Computed values

Y8O7(O2)5 (space group P-1) / HSE06 / calculated Eg: 5.29 eV
GaPdBa₂SiP (space group Pmm2) / r2SCAN+rVV10 / calculated Eg: 0.00 eV
ZrCuRbS₃ (space group P2₁/m) / HSE06 / calculated Eg: 1.33 eV; vs experiment: ZrCuRbS3 (Cmcm): band gap 1.44 eV (diffuse reflectance)
MgCs₂Br₄ (space group Pnma) / DD-r2SCANH with spin-orbit coupling / calculated Eg: 7.20 eV